{"compound": "Sn4SSe7", "system": "sheet", "method": "r²SCAN+rVV10", "remark": "doubtful", "IP [eV]": 6.31}
{"compound": "orthorhombic NiYO3 (001) surface", "system": "7.7 Å film", "method": "HSE06 hybrid DFT", "IP [eV]": 6.78}
{"compound": "ZnCd5S2Se4 (10-10) surface", "space_group": "P31m", "system": "6.3 Å film", "method": "DFT (PBEsol)", "IP [eV]": 5.82}
{"compound": "Sr2CaI6", "system": "neutral I vacancy (next to 3 Sr) in a sheet, 45-atom cell", "method": "HSE06 hybrid DFT", "remark": "doubtful", "IP [eV]": 4.23}
{"compound": "stishovite (SiO2)", "system": "(101) surface, 9.0 Å film", "method": "DFT-LDA", "IP [eV]": 7.29, "experimental value": "SiO2 (amorphous): ionisation energy = 9.4 eV"}
{"compound": "InKSbH (11-20) surface", "space_group": "R3m", "system": "11.3 Å film", "method": "MS-PBEl", "IP [eV]": 3.87}
{"compound": "VTlK2Se4 (001) surface", "space_group": "I-42m", "system": "19.1 Å film", "method": "r2SCAN meta-GGA", "IP [eV]": 5.57}
{"compound": "AlInAsSb (110) surface", "space_group": "Pmn2_1", "system": "11.2 Å film", "method": "optB86b-vdW", "IP [eV]": 5.05}
{"compound": "GaZnAsS (11-20) surface", "space_group": "R3m", "system": "17.6 Å film", "method": "sX-LDA", "IP [eV]": 5.74}
{"compound": "TiSrO3 (10-11) surface", "space_group": "R-3", "system": "8.9 Å film", "method": "HSE06 hybrid DFT", "IP [eV]": 5.49, "experimental value": "TiSrO3 (cubic perovskite, Pm-3m): ionisation energy = 7.5 eV ((001) face, photoelectron spectroscopy)"}
{"compound": "Mg2SrO3 (010) surface", "space_group": "Immm", "system": "6.2 Å film", "method": "MVS", "IP [eV]": 4.18}
{"compound": "Cd4MgSe5", "system": "film with its surfaces parallel to the (010) planes, about 9 Å thick ({110} on the underlying cubic axes)", "method": "DFT (PBEsol)", "IP [eV]": 5.84}
{"compound": "TiSi3C4 (010) surface", "space_group": "Cm", "system": "4.7 Å film", "method": "HSE06 hybrid DFT", "IP [eV]": 5.13}
{"compound": "Fr4OCl2", "space_group": "I4/mmm", "system": "(100) surface, 8.7 Å film", "method": "DFT (PBEsol)", "IP [eV]": 1.98}
{"compound": "In3Se2S2", "space_group": "C2/m", "system": "(110) surface, 14.8 Å film", "method": "DFT (PBEsol)", "IP [eV]": 5.24}
{"compound": "VZnO3 (100) surface", "space_group": "Pnma", "system": "5.1 Å film", "method": "DFT (PBEsol)", "IP [eV]": 4.11}
{"compound": "PbLa2I2", "space_group": "P-3m1", "system": "2D sheet, 1 layer", "method": "optB86b-vdW", "IP [eV]": 4.45}
{"compound": "IrTaO4 (100) surface", "space_group": "C2/m", "system": "17.8 Å film", "method": "r²SCAN+D3(BJ)-ATM", "IP [eV]": 6.51}
{"compound": "rock-salt SnTe", "space_group": "Fm-3m", "system": "(11-20) surface, 13.3 Å film", "method": "r2SCAN meta-GGA", "IP [eV]": 4.48}
{"compound": "Re2SSeTe2", "system": "Po substituting for S in a sheet, 1 in 6", "method": "HSE06 hybrid DFT", "remark": "doubtful: the cell isn't fully relaxed", "IP [eV]": 5.47}
{"compound": "PtSn2S5Se", "system": "neutral Sn vacancy defect (next to 5 S and 1 Se) in a sheet, 27-atom cell", "method": "HSE12", "remark": "doubtful", "IP [eV]": 6.83}
{"compound": "HfTeSe4", "space_group": "C2/m", "system": "2D sheet, 3 layers", "method": "rVV10", "IP [eV]": 5.64}
{"compound": "BiGaSr (100) surface", "space_group": "Pnma", "system": "12.5 Å film", "method": "DFT (PBEsol)", "IP [eV]": 3.96}
{"compound": "AuScBaS3 (110) surface", "space_group": "Cmcm", "system": "7.6 Å film", "method": "DFT (PBEsol)", "IP [eV]": 5.06}
{"compound": "Ga6In2Se7S", "system": "2D sheet", "method": "HISS+SOC", "IP [eV]": 6.56}
{"compound": "HfIn2O5 (001) surface", "space_group": "Cmcm", "system": "16.1 Å film", "method": "MVS", "IP [eV]": 6.03}
{"compound": "RbBr2Cl", "space_group": "Cm", "system": "(010) surface, 7.7 Å film", "method": "mTASK", "IP [eV]": 6.24}
{"compound": "Ca2SiS4 (001) surface", "space_group": "Fddd", "system": "11.2 Å film", "method": "HSE06 hybrid DFT", "IP [eV]": 6.74}
{"compound": "RbSbO2", "space_group": "C2/c", "system": "(001) surface, 7.0 Å film", "method": "r2SCAN meta-GGA", "IP [eV]": 4.52}
{"compound": "SrHOI (010) surface", "space_group": "Pnma", "system": "10.5 Å film", "method": "HSE12+SOC", "IP [eV]": 5.85}
{"compound": "MgBa2AsSb (100) surface", "space_group": "Cmc2_1", "system": "4.7 Å film", "method": "SG4", "IP [eV]": 2.44}
{"compound": "CaSn2S5", "space_group": "Pmmn", "system": "sheet, 3 layers", "method": "r²SCAN+D3(BJ)", "IP [eV]": 6.59}